Simulation summary

* tetragonal iron antimonide (FeSb<sub>2</sub>) (space group I4/mcm, no. 140): LDA theoretical VBM–CBM gap 0.00 eV [expt.: FeSb2 (Pnnm): band gap = 0.05 eV]
* hexagonal rubidium lutetium oxide (RbLuO<sub>2</sub>) (space group P6<sub>3</sub>/mmc, no. 194): r2SCAN static k value 13.8
* hexagonal zirconium selenide (ZrSe<sub>2</sub>) (space group P6<sub>3</sub>/mmc, no. 194): HSE06+D3(BJ) theoretical VBM–CBM gap 0.43 eV [expt.: ZrSe2 (P-3m1): band gap = 1.18 eV]
* tetragonal nickel germanide (NiGe) (space group P4/nmm, no. 129), -1.5% (110) biaxial strain: PBEsol V/N 12.5 Å^3/atom [expt.: unstrained NiGe (Pnma): volume = 13.40 Å³/atom (diffraction)]
* orthorhombic As<sub>2</sub>S<sub>3</sub> (space group Pnma, no. 62): PET-OMat-S+D3(BJ) (machine-learned potential) V/N 21.0 Å^3/atom [expt.: As2S3 (P21/c): volume = 23.14 Å³/atom (diffraction)]
* rhombohedral Sn<sub>8</sub>SSe<sub>3</sub>Te<sub>4</sub> (space group R-3m, no. 166): PET-MAD-S 1.6 (machine-learned potential) (remark: without LO-TO splitting) highest optical phonon frequency at Γ 132 cm-1
* YAlI4 (space group C2/m), on the lattice of YGaI4: LDA (remark: without LO-TO splitting) highest optical phonon frequency at Γ 211 cm-1
* tetragonal manganese zinc sulfide (MnZnS<sub>2</sub>) (space group P-4m2, no. 115): r2SCAN+SOC conduction-band effective mass 0.28 mₑ
* trigonal titanium vanadium nitride (TiVN) (space group P3m1, no. 156): HSE06 theoretical VBM–CBM gap 0.00 eV
* rhombohedral Nb-Ag-Co-Ni compound NbAgCo<sub>3</sub>Ni (space group R3m, no. 160): HSE06 (remark: doubtful: the cells may be in different spin or electronic states, so their differences needn't come from the stated change) V/N 13.3 Å^3/atom
* stannite Cu<sub>2</sub>ZnGeSe<sub>4</sub> (space group I-42m, no. 121), (001) in-plane biaxial strain of +2%, no out-of-plane cell relaxation: LDA strain energy per atom 7.823 meV/atom, average in-plane stress (σ<sub>xx</sub> + σ<sub>yy</sub>)/2 (tensile > 0) 2.997 GPa
* cubic Ru-Rh-In compound RuRh<sub>2</sub>In (space group Fm-3m, no. 225): PBEsol electronic density of states near the Fermi level (within about 0.2 eV) 1.502 states/eV per atom, average v<sub>F</sub> 1.698 10⁵ m/s, spin polarization ratio near the Fermi energy -50.37 %, maximum spin magnetic moment on a single atom 1.626 μ_B
* tetragonal TiMo<sub>3</sub>C<sub>2</sub>N<sub>2</sub> (space group I4/mmm, no. 139): r2SCAN formation enthalpy -0.44 eV per atom
* orthorhombic beryllium mercury manganese selenide (BeHgMnSe<sub>3</sub>) (space group Imm2, no. 44): PET-OMat-S (machine-learned potential) (remark: not the ground state) V/N 24.1 Å^3/atom
* rhombohedral strontium bismuth oxide (SrBi<sub>2</sub>O<sub>4</sub>) (space group R-3m, no. 166), +3% [11-20] uniaxial strain: evGW0@r2SCAN theoretical VBM–CBM gap 3.20 eV
* orthorhombic CuGe<sub>2</sub>Sb<sub>3</sub> (space group Imm2, no. 44): PET-MAD-S 1.6 (machine-learned potential) bulk modulus 50 GPa